MGGAC run on lithium indium oxide (LiInO2) (I-42d) finished: calculated band gap = 2.35 eV [observed: LiInO2 (I41/amd): optical gap 4.0 eV (from a Tauc plot, at an unstated temperature, by diffuse reflectance, on a powder)]
WC run on Rb3TaSe2Po2 (Fmm2) finished: calculated band gap = 1.40 eV
HSE12s run on In3As2 (R-3m), on the lattice of Sc3As2 finished: calculated band gap = 0.00 eV
DFT (r2SCAN) run on tetragonal AIS finished: calculated band gap = 0.82 eV [observed: band gap 1.91 eV (chalcopyrite, 300 K, direct, photoconductivity)]
hybrid DFT (HSE06) run on InGa4P3As2 (R3m), +0.5% uniaxial strain along [11-20] finished: calculated band gap = 1.56 eV
HISS run on scandium niobate (ScNbO4) (I41/a) finished: calculated band gap = 5.87 eV [observed: ScNbO4 (monoclinic wolframite-type, P2/c): band gap 4.8 eV (powder, UV-vis diffuse reflectance)]
hybrid DFT (HSE06) run on BiInS3 (P21/m) finished: calculated band gap = 1.95 eV [observed: BiInS3 (Pnma): band gap 1.3 eV (film, 500 nm, optical absorption)]
hybrid DFT (HSE06) run on K2NaLiSSe (Pmm2) finished: calculated band gap = 3.49 eV
DFT-PBEsol run on YSc3Ag4 (P4/mmm) finished: calculated band gap = 0.00 eV
GLLB-SC run on Sn2PtSe6 (P-31m), +1.5% equibiaxial strain in (0001) finished: calculated band gap = 1.23 eV
HISS run on Zr3NiO (Cmcm) finished: calculated band gap = 0.00 eV
hybrid DFT (HSE06) run on ScZrMo4 (F-43m) finished: calculated band gap = 0.00 eV
BEEF-vdW run on BaAg2SiSTe3 (Cm) finished: calculated band gap = 0.64 eV
hybrid DFT (HSE06) run on HgPb2ZnTe4 (C2/m) (remark: doubtful) finished: calculated band gap = 0.33 eV
hybrid DFT (HSE06) run on Al2ZrO5 (Cmcm) finished: calculated band gap = 6.46 eV
DFT (r2SCAN) run on RaS (P63/mmc) finished: calculated band gap = 2.53 eV
hybrid DFT (HSE06) run on CdSnGeZnO4 (Pm), +4.5% shear strain between [010] and [001] finished: calculated band gap = 1.69 eV
WC+SOC run on FeGa (Pm-3m) finished: calculated band gap = 0.00 eV
DFT (r2SCAN) run on ZrTiO4 (Pmc21) finished: calculated band gap = 3.20 eV [observed: ZrTiO4 (alloy, Pbcn): band gap 3.65 eV (diffuse reflectance at room temperature)]
evGW0@r2SCAN run on TiSi2C3 (P3m1), at 5 GPa finished: calculated band gap = 1.79 eV
SG4 run on TiCu3 (Pmmn), -1% [100] uniaxial strain finished: calculated band gap = 0.00 eV
HSE12s run on Ti2N2O (I4/mmm) finished: calculated band gap = 1.93 eV
rVV10 run on BiSb3Te6 (Cm) finished: calculated band gap = 0.19 eV [observed: BiSb3Te6 (alloy, R-3m): band gap 0.17 eV (FTIR absorption edge)]
hybrid DFT (HSE06) run on PMCA copper zinc tin sulfide, under biaxial strain of -3.6% in the (001) plane, other dimensions fixed finished: calculated band gap = 1.26 eV
HSE12s run on Nb4Rh (R-3m) finished: calculated band gap = 0.00 eV
DFT (r2SCAN) run on Sc3GaN4 (Pmmm), +0.8% equibiaxial strain in (010) finished: calculated band gap = 0.92 eV
SCAN+rVV10 run on wolframite-type magnesium molybdate, at 6 GPa finished: calculated band gap = 2.89 eV [observed: MgMoO4 (C2/m) at ambient pressure: band gap 4.97 eV (single crystal, optical absorption edge)]
hybrid DFT (HSE06) run on double perovskite barium indium tantalate finished: calculated band gap = 5.87 eV
vdW-DF-cx run on SrRhIrGe2 (I-4m2) finished: calculated band gap = 0.00 eV
HISS+SOC run on BaZn3Ga (I4mm) finished: calculated band gap = 0.00 eV
HSE12 run on Ag2SnGeAs2 (P1) finished: calculated band gap = 0.00 eV
r2SCAN+SOC run on SrNb2Au2 (I4/mmm) finished: calculated band gap = 0.00 eV